Calculated properties

## NiSi2 [Fm-3m]
HSE results
average volume per atom: 13.0 Å³/atom
experiment: volume 13.17 Å³/atom (diffraction)

## rhombohedral SnSb₂Te₄ [R-3m, No. 166], +2.4% (0001) biaxial strain
BEEF-vdW results
elastic strain energy: 7.221 meV atom⁻¹
average in-plane stress (tensile positive): 1.349 GPa

## tetragonal Hf₂RuZn [P4/mmm, No. 123]
r2SCAN+SOC results
average volume per atom: 17.3 Å³/atom

## tetragonal MgScNO [P4/mmm, No. 123], -2.4% [001] uniaxial strain
GGA-PBEsol results
average volume per atom: 10.3 Å³/atom